Os2Fe4GaSn (Amm2), +1.2% biaxial strain in the (010) plane / DFT-PBEsol / average volume per atom: 14 A^3/atom
C2 Ga1 Pb1 Sc4 (P6̄m2) / r2SCAN+rVV10 / average volume per atom: 18 A^3/atom
Ag1 Ti2 (I4/mmm), -2.25% uniaxial strain along [001] / r2SCAN+D3(BJ) / average volume per atom: 17 A^3/atom
S (P3221), +1.5% biaxial strain in the (11-20) plane / r2SCAN+D3(BJ) / average volume per atom: 24 A^3/atom [measured: unstrained S (Fddd): volume 26.15 Å³/atom (293 K, diffraction)]
C₃H₅N₉ (P1̄), +1% biaxial strain in the (001) plane / r2SCAN+D3(BJ) / average volume per atom: 10 A^3/atom [measured: unstrained C3H5N9 (P-1): volume 9.92 Å³/atom (150 K, diffraction)]
Co1 Cs2 F1 S1 Se1 (Cm), +2% uniaxial strain along [11-20] / PET-OMat-S+D3(BJ) (machine-learned potential) / average volume per atom: 23 A^3/atom
Sr3ZnTaNbO9 (P3m1) / DFT-r2SCAN / average volume per atom: 13 A^3/atom
HfNbMoS6 (R3) / r2SCAN+rVV10 (remark: not the ground state; doubtful) / average volume per atom: 20 A^3/atom
Hf2 S4 Sn1 Te2 (P3m1) / r2SCAN+D3(BJ) / average volume per atom: 25 A^3/atom
C6 Ge1 Si7 (R3m), at 3 GPa / r2SCAN+rVV10 / average volume per atom: 11 A^3/atom
Cl2 H1 Y1 (P6₃/mmc) / r2SCAN+D3(BJ) / average volume per atom: 20 A^3/atom
In1 La2 O6 Sc1 (C2/m) / SevenNet-l3i5 (machine-learned potential) / average volume per atom: 14 A^3/atom
Ni3 Ti1 (Pmmn), at 10 GPa / DFT-r2SCAN / average volume per atom: 11 A^3/atom [measured: Ni3 Ti1 (P63/mmc) at ambient pressure: volume 11.67 Å³/atom (diffraction)]
U3RuRh2Sn3 (P-6), +1.5% biaxial strain in the (0001) plane / DFT-r2SCAN (remark: doubtful) / average volume per atom: 21 A^3/atom
Fe1 Ga3 Ge2 Sc3 (P6̄2m), -1% biaxial strain in the (10-10) plane / DFT-r2SCAN / average volume per atom: 17 A^3/atom
C40 CrSi₂ (P6₂22), +1% uniaxial strain along [11-20] / DFT-r2SCAN / average volume per atom: 12 A^3/atom [measured: unstrained CrSi2 (P6422): volume 12.02 Å³/atom (diffraction)]
Ce1 In2 (Cmmm) / GAM / average volume per atom: 29 A^3/atom
Cl1 O4 Sb2 Sm1 (P4/mmm) / SevenNet-l3i5 (machine-learned potential) / average volume per atom: 16 A^3/atom
As1 O8 P1 Sr2 Zn1 (R3m) / DFT-r2SCAN / average volume per atom: 13 A^3/atom
D022 VPt3 (I4/mmm) / MEAM (force field) / average volume per atom: 14 A^3/atom [measured: volume 14.36 Å³/atom (diffraction)]
Al1 Co2 Ga2 (P3̄m1) / MS0 / average volume per atom: 13 A^3/atom
Al1 N3 Nb4 (P6₃/mmc) / DFT-PBEsol / average volume per atom: 12 A^3/atom
Na2 P1 Te4 Tl1 (I4̄2m) / DFT (LDA) (remark: doubtful: it relaxed to a cell whose proportions differ from the given one's by over 8%) / average volume per atom: 31 A^3/atom
Co1 Fe2 Ni4 Pt1 (P4/mmm) / DFT-r2SCAN / average volume per atom: 12 A^3/atom